First-principles data

Sr5Mg4In in P4/mmm, No. 123 by DFT-r2SCAN => mean atomic volume 36.2 Å³/atom
C2H6N4O in P21/c, No. 14 by r2SCAN+rVV10 => mean atomic volume 8.6 Å³/atom [experiment: volume = 9.18 Å³/atom (diffraction)]
TlV2TeO8 in C2/m, No. 12 by DFT-r2SCAN => mean atomic volume 16.6 Å³/atom
Ba2AuBi2 in C2/m, No. 12 by r2SCAN+rVV10 => mean atomic volume 36.0 Å³/atom
Fe2Co in P4/mmm, No. 123 by DFT-r2SCAN => mean atomic volume 11.5 Å³/atom
C16H12CdN6S4 in P21/c, No. 14 by r2SCAN+rVV10 => mean atomic volume 12.4 Å³/atom
ordered Hf0.5Ti0.5Ru in P4/mmm, No. 123 by DFT-r2SCAN => mean atomic volume 15.7 Å³/atom
Hf4Rh7Si6 in Im-3m by DFT-r2SCAN => mean atomic volume 15.0 Å³/atom
Mg2ZrSnO6 in R3, No. 146 by DFT-r2SCAN => mean atomic volume 11.3 Å³/atom
Ti3PdPt2In2Al in Amm2, No. 38 by DFT-r2SCAN => mean atomic volume 16.8 Å³/atom
Y2NiZn16 in R3m, No. 160 by DFT-r2SCAN => mean atomic volume 15.2 Å³/atom
LiYb(CO3)2 in C2/c, No. 15 by DFT-r2SCAN => mean atomic volume 10.1 Å³/atom